DFT results

PBE run on Ni2CoSi6 [P-3m1] finished: volume per atom = 13.1 A^3/atom
revPBE run on MoSe2, sheet, on the lattice of MoS2 finished: ionization energy = 5.06 eV
rev-vdW-DF2 run on δ-GaSe [P63mc], uniaxial [11-20] strain of +1% finished: volume per atom = 25.1 A^3/atom [lab value: unstrained GaSe (P63mc): volume = 24.41 Å³/atom (diffraction)]
LDA run on Ti6GaSb [P-6m2], at 7.5 GPa finished: calculated band-gap energy = 0.00 eV